First-principles data

1. RhGe in Pnma: r2SCAN-L formation enthalpy -0.5 eV/atom; vs experiment: formation enthalpy -110 kJ/mol (by direct synthesis calorimetry)